Calculated properties

Calculations on rock-salt ZrC (Fm3̄m, #225) with PBE yield a volume of 13.1 Å³ per atom. In experiments on it, the volume is 12.98 Å³/atom (298 K, diffraction).

Calculations on VFeBi (F-43m) with PBEsol yield a volume of 16.7 Å³ per atom.